Simulation summary

hexagonal PF5 [P63/mmc, #194], at 1.5 gigapascals; revM11; computed lowest direct band-gap energy E_dir 15.94 eV
tetragonal B3N2P [I-4m2, #119], (110) biaxial strain, ε = -0.75%; GAM; computed lowest direct band-gap energy E_dir 1.748 eV
InScAl3N5 [R3m], on the lattice of InGaAl3N5; HSE; computed lowest direct band-gap energy E_dir 2.776 eV
triclinic LiGe2H3O5 [P1, #1]; DD-RSH-CAM; computed lowest direct band-gap energy E_dir 6.267 eV
stannite Cu2CdGeSe4 [I-42m, #121], (001) biaxial strain, ε = -3.6%; PBE0+SOC; computed lowest direct band-gap energy E_dir 1.530 eV; strain energy 14.83 meV/atom; average in-plane normal stress (+ tensile, − compressive) -2.907 GPa [observed: unstrained Cu2CdGeSe4 (tetragonal stannite, I-42m): band gap 1.2 eV (single crystal, 300 K, optical absorption)]
tetragonal CsRbBr2F2 [I4mm, #107]; HSE; computed lowest direct band-gap energy E_dir 3.889 eV; G_Hill 5.94 GPa; Young's modulus E in the Hill approximation 15.94 GPa; single-crystal elastic constant C11 25.96 GPa; single-crystal elastic constant C12 10.17 GPa; single-crystal elastic constant C13 10.94 GPa
ZnCd2O3 [Cc]; HSE12; computed lowest direct band-gap energy E_dir 1.695 eV
tetragonal ordered Ga0.8Al0.2N [I-4m2, #119], at 8 gigapascals; r²SCAN; computed lowest direct band-gap energy E_dir 2.806 eV [observed: Ga0.8Al0.2N (alloy, P63mc): optical gap 3.88 eV (film, n-type, on sapphire, from transmission cut-off near 320 nm, nominal composition, optical transmission)]
As2O3 [R3m]; HSEsol; computed lowest direct band-gap energy E_dir 4.427 eV [observed: As2O3 (monoclinic, P21/c): band gap 4.0 eV]
monoclinic CsKAg2ZrS4 [P2, #3]; DD-RSH-CAM; computed lowest direct band-gap energy E_dir 4.416 eV
HfSeH2 [R-3m], -3% biaxial strain in the (0001) plane; HSE06+D3; computed lowest direct band-gap energy E_dir 1.550 eV; strain energy 20.40 meV/atom; average in-plane normal stress (+ tensile, − compressive) -9.024 GPa
monoclinic RuPSe [P21/c, #14]; PBE0; computed lowest direct band-gap energy E_dir 2.148 eV
tetragonal GaAl5As6 [P-4m2, #115], cell parameters taken from GaAl5P6; SCAN+rVV10; computed lowest direct band-gap energy E_dir 1.476 eV
monoclinic SrGeTa2O8 [C2/m, #12], cell parameters taken from SrGeV2O8; mBEEF; computed lowest direct band-gap energy E_dir 5.032 eV
rhombohedral Ba2MgN6C6O6 [R-3, #148]; BLYP; computed lowest direct band-gap energy E_dir 4.335 eV
tetragonal ordered Al0.5In0.5O [I4mm, #107], +1% uniaxial deformation along [110]; GGA-PBEsol; computed lowest direct band-gap energy E_dir 2.276 eV
CuAu-ordered GaAlN2 [P-4m2], +2.25% shear strain between [100] and [001]; r2SCAN-L; computed lowest direct band-gap energy E_dir 3.000 eV
Mg3ZnS4 [R-3m]; HSE; computed lowest direct band-gap energy E_dir 3.215 eV
HfSnSSe3 [P3m1], at 1.5 GPa; DD-RSH-CAM+SOC; computed lowest direct band-gap energy E_dir 1.784 eV
tetragonal HfTiSi2S8 [I-4m2, #119], -0.75% uniaxial deformation along [100]; HSE; computed lowest direct band-gap energy E_dir 2.003 eV
orthorhombic CsAuS [Cmcm, #63]; GW (G0W0 from r2SCAN); computed lowest direct band-gap energy E_dir 3.297 eV
tetragonal GaAs [P42/mnm, #136], (001) biaxial strain, ε = +2.4%; HSE; computed lowest direct band-gap energy E_dir 1.003 eV; strain energy 11.25 meV/atom; average in-plane normal stress (+ tensile, − compressive) 3.026 GPa [observed: unstrained GaAs (zincblende, F-43m): band gap 1.43 eV]
trigonal MgHg2Zn3S6 [P3m1, #156]; evGW0@r2SCAN; computed lowest direct band-gap energy E_dir 1.939 eV
rhombohedral LiH [R3m, #160]; M06-2X; computed lowest direct band-gap energy E_dir 6.603 eV
InGa3AlAs2Sb3 [Cm], at 6 GPa; GLLB-SC; computed lowest direct band-gap energy E_dir 1.078 eV
rhombohedral NaAu2AlF6 [R-3, #148], cell parameters taken from NaAg2AlF6; r2SCAN+rVV10; computed lowest direct band-gap energy E_dir 1.252 eV
RbAgI2O6 [Pm], on the lattice of RbKI2O6; HSE; computed lowest direct band-gap energy E_dir 3.883 eV
rhombohedral ScYS3 [R3c, #161]; BLYP; computed lowest direct band-gap energy E_dir 2.100 eV
InAl3N4 [Amm2]; WC; computed lowest direct band-gap energy E_dir 2.092 eV
monoclinic BiSbSTeSe [Cm, #8], (100) biaxial strain, ε = +2%; B1WC; computed lowest direct band-gap energy E_dir 0.699 eV
NaYBi2O6 [R3]; GGA-PBEsol; computed lowest direct band-gap energy E_dir 0.916 eV
HgZnSe2 [P-4m2], at 4.5 GPa; N12-SX; computed lowest direct band-gap energy E_dir 1.045 eV